When zincblende indium(III) phosphide(110) (film 8.3 angstroms in thickness) is calculated with PBE+D3(BJ), the theoretical band gap is 1.38 eV. Experimentally, bulk InP (zincblende, F-43m) has a band gap of 1.42 eV (direct). We ran SCAN on monoclinic Sc3AlN4(010) in P2_1/m, #11 (film 7.7 angstroms in thickness) and found that its theoretical band gap is 0.77 eV. When a film, in (110) orientation, of table salt (about 8 Å thick, with potassium in place of the outermost sodium) is calculated with PBE+rVV10L, the theoretical band gap is 4.27 eV. We ran r2SCAN on Sn2PbSi2Ge5 in C2 (remark: doubtful: the gap is so narrow that the bands may be crossed or inverted) and found that its theoretical band gap is 0.14 eV. When a film, in (001) orientation, of silver(I) chloride (about 11 Å thick, with sodium in place of the outermost silver) is calculated with PBE0@PBE, the theoretical band gap is 4.02 eV. When trigonal Si3Ge2Sn(11-20) in P3m1, #156 (4.0 Å film with H-terminated surfaces) is calculated with HSE06, the theoretical band gap is 2.76 eV. When a free-standing 2D crystal of monoclinic In2Ga2S3Te in Cm, #8 (thickness of 2 layers) is calculated with HSE06@PBE, the theoretical band gap is 1.74 eV. We ran LDA on hexagonal MgZnSe2 in P6_3mc, #186 and found that its theoretical band gap is 1.35 eV. When monoclinic dicopper tin trisulfide(010) (film 5.8 angstroms in thickness) is calculated with PBE (remark: doubtful: the gap is so narrow that the bands may be crossed or inverted), the theoretical band gap is 0.11 eV. When a free-standing 2D crystal of rhombohedral GST-124 in R3m, #160 (thickness 1 layer) is calculated with vdW-DF-cx, the theoretical band gap is 0.38 eV. We ran LDA on wurtzite gallium(III) arsenide in P6_3mc, #186 and found that its theoretical band gap is 0.16 eV. In experiments on GaAs (F-43m), the band gap is 1.42 eV (300 K, bulk). When monoclinic Cd2HgS2Se(010) in Cm, #8 (film 8.3 angstroms in thickness) is calculated with HSE06@PBE, the theoretical band gap is 2.05 eV. When rhombohedral Hf2NO in R-3m, #166 is calculated with PBEsol, the theoretical band gap is 0.00 eV. We ran HSE06@PBE on monoclinic bismuth orthoniobate(010) in P2/c, #13 (film 11.5 angstroms in thickness) and found that its theoretical band gap is 4.10 eV. As measured, bulk BiNbO4 (phase not stated) has a band gap of 3.5 eV. When the (001) surface of galena (PbS) in Fm-3m (9.0 Å film) is calculated with HSE06@PBE, the theoretical band gap is 1.46 eV. When bulk PbS (Fm-3m) is measured, the band gap is 0.41 eV (bulk). We ran HSE06 on the (010) surface of In5NP3As in Imm2 (8.2 Å film) and found that its theoretical band gap is 0.98 eV. We ran PBE on the (100) surface of Ti2NbN3 in C2/m (6.5 Å film) and found that its theoretical band gap is 0.00 eV. We ran rev-vdW-DF2 on a free-standing 2D crystal of rhombohedral SnSb2Te4 in R-3m, #166 (thickness 1 layer) and found that its theoretical band gap is 0.66 eV. When orthorhombic silicon dioxide(010) in Pna2_1, #33 (film 10.7 angstroms in thickness) is calculated with HSE06@PBE, the theoretical band gap is 5.57 eV. In experiments on bulk SiO2 (quartz, P3121), the band gap is 9.0 eV (approximate). We ran LDA on a free-standing 2D crystal of hexagonal gallium monosulfide in P-6m2, #187 (thickness of 4 layers) (remark: doubtful: the cell may not be fully relaxed) and found that its theoretical band gap is 1.62 eV. In the lab, GaS (2H hexagonal, P63/mmc) shows a band gap of 2.7 eV (few layers, 5 layers, spectroscopic imaging ellipsometry). We ran HSE06@PBE on β-trisilicon tetranitride(0001) in P6_3/m, #176 (film 7.3 angstroms in thickness) and found that its theoretical band gap is 3.35 eV. As measured, bulk Si3N4 (amorphous) has a band gap of 5.0 eV (approximate value). We ran PBE+U on rhombohedral iron sesquioxide(0001) in R-3c, #167 (film 8.9 angstroms in thickness) (remark: doubtful: so small a gap may close between the k-points) and found that its theoretical band gap is 0.03 eV. In the lab, bulk Fe2O3 (α, R-3c) shows a band gap of 2.2 eV (pure). When a free-standing 2D crystal of rhombohedral BiSbSe3 in R3m, #160 (thickness of 3 layers) is calculated with HSE06, the theoretical band gap is 0.55 eV. When Lu4Al3GaO12 in R3 is calculated with HSE06, the theoretical band gap is 5.58 eV. We ran HSE06@PBE on a (110) film of InAs (about 9 Å thick) and found that its theoretical band gap is 1.40 eV. When orthorhombic tantalum(V) oxide(010) in Cmmm, #65 (film 13.1 angstroms in thickness) is calculated with PBEsol, the theoretical band gap is 0.73 eV. When Ta2O5 (phase not stated) is measured, the band gap is 4.0 eV (n-type). We ran r2SCAN on wurtzite aluminium antimonide and found that its theoretical band gap is 1.38 eV. Measurements on AlSb (phase not stated) find a band gap of 1.6 eV (indirect, approximate absorption edge, optical absorption). We ran HSE06@PBE on tetragonal LiBeAs(100) in P4/nmm, #129 (film 7.5 angstroms in thickness) and found that its theoretical band gap is 1.94 eV. When the (100) surface of Ga4AlAs5 in Imm2 (4.0 Å film) is calculated with HSE06@PBE (remark: doubtful: the k-points may have missed a band edge, or a crossing of bands), the theoretical band gap is 2.26 eV. In experiments on Al0.2Ga0.8As (alloy, F-43m), the band gap is 1.76 eV (film, low temperature, -400 mV bias, photocurrent onset). When orthorhombic hafnium germanate(010) in Cmmm, #65 (film 10.0 angstroms in thickness) is calculated with PBEsol, the theoretical band gap is 0.67 eV. We ran r2SCAN on rhombohedral In4AlAs2Sb3(11-20) in R3m, #160 (film 9.0 angstroms in thickness) and found that its theoretical band gap is 1.14 eV. When BiSbSeTe2 in Cm is calculated with PBE (remark: doubtful: the gap is so narrow that the bands may be crossed or inverted), the theoretical band gap is 0.05 eV.